Simulation summary

crystal  space group  theory  remark  calculated electronic band gap [eV]  lab value
NaSH·H<sub>2</sub>O  C2/m  r2SCAN+rVV10  -  4.00  -
K<sub>2</sub>MnSe<sub>3</sub>  C2/c  hybrid DFT (HSE06)  -  0.00  -
Cs2CuBr4  P4/mmm  hybrid DFT (HSE06)  -  2.29  -
Ag5VO4F2  Amm2  hybrid DFT (HSE06)  -  1.99  -
MnTi(PO<sub>4</sub>)<sub>2</sub>  R3  hybrid DFT (HSE06)  -  2.25  -
Ge<sub>2</sub>SbS<sub>3</sub>  P2<sub>1</sub>/m  hybrid DFT (HSE06)  -  0.00  -
CaBiO<sub>3</sub>  R3  GW (G0W0 from r2SCAN)  -  3.52  -
half-Heusler LiZnAs  F-43m  hybrid DFT (HSE06)  -  1.59  band gap 1.51 eV (300 K, optical absorption edge)
PbSn3Se4  Cmmm  hybrid DFT (HSE06)  -  0.00  -
TiSnF<sub>6</sub>  Fm-3m  hybrid DFT (HSE06)  -  3.92  -
titanium monoantimonide  P2<sub>1</sub>3  DFT (r2SCAN)  -  0.00  -
Cs3SbO4  Pnma  r2SCAN+rVV10  -  3.55  -
Cs<sub>2</sub>NpSnTe<sub>4</sub>  P2/m  hybrid DFT (HSE06)  -  0.53  -
Er<sub>3</sub>Si<sub>3</sub>O<sub>10</sub>F  P2<sub>1</sub>/c  hybrid DFT (HSE06)  4f levels left out  7.04  -
Sr3Lu2O6  I4/mmm  GW (G0W0 from r2SCAN)  -  4.80  -
CrHf<sub>3</sub>S<sub>8</sub>  R-3m  hybrid DFT (HSE06)  -  0.00  -
CrMnAs<sub>2</sub>  P-3m1  hybrid DFT (HSE06)  -  0.00  -
Tl<sub>2</sub>PbThSe<sub>4</sub>  P2/m  hybrid DFT (HSE06)  -  1.56  -
SnF<sub>3</sub>  C2/c  hybrid DFT (HSE06)  -  4.95  -
AuSnGeTe3  P21/m  hybrid DFT (HSE06)  -  0.00  -
C<sub>12</sub>H<sub>20</sub>N<sub>2</sub>O<sub>2</sub>  P-1  r2SCAN+rVV10  -  2.17  -
La<sub>2</sub>TiO<sub>5</sub>  Pnma  hybrid DFT (HSE06)  -  5.12  -
Mg<sub>2</sub>Pt<sub>3</sub>O<sub>8</sub>  R-3m  hybrid DFT (HSE06)  -  3.51  -
ahlfeldite (NiSeO<sub>3</sub>·2H<sub>2</sub>O)  -  hybrid DFT (HSE06)  -  5.51  -
C<sub>5</sub>H<sub>9</sub>NO<sub>4</sub>  Ibam  hybrid DFT (HSE06)  -  5.18  -
SrPt(SO4)2  C2/m  hybrid DFT (HSE06)  -  3.83  -
C<sub>17</sub>H<sub>15</sub>ClCuN<sub>2</sub>O<sub>2</sub>  P-1  r2SCAN+rVV10  -  1.49  -
CdTaSbO<sub>6</sub>  P-31c  hybrid DFT (HSE06)  -  4.27  -
Ni<sub>5</sub>Pt<sub>7</sub>  P-1  hybrid DFT (HSE06)  -  0.00  -
FeInF6  P-31c  hybrid DFT (HSE06)  -  5.39  -
BaRuO3  P3m1  hybrid DFT (HSE06)  -  1.47  -
Rb3Li2VF9  C2/m  hybrid DFT (HSE06)  -  3.35  -